First-principles data

r2SCAN run on Ba3ScIrO6 in R-3c, no. 167 finished: effective hole mass parallel to the ab plane = 20 m_e, effective hole mass along the crystallographic c axis = 1.2 m_e
r2SCAN+rVV10 run on Rb2Sn2SbP in P3m1, no. 156 finished: CBM effective mass = 0.29 m_e
r2SCAN run on Sc5NiRh4 in P4/mmm, no. 123 finished: ΔE_f = -0.95 eV per atom
r2SCAN run on SrCu2GeS4 in Pmn21, no. 31 finished: volume = 21.2 Å³/atom; vs expt.: SrCu2GeS4 (P32): volume 20.81 Å³/atom (diffraction)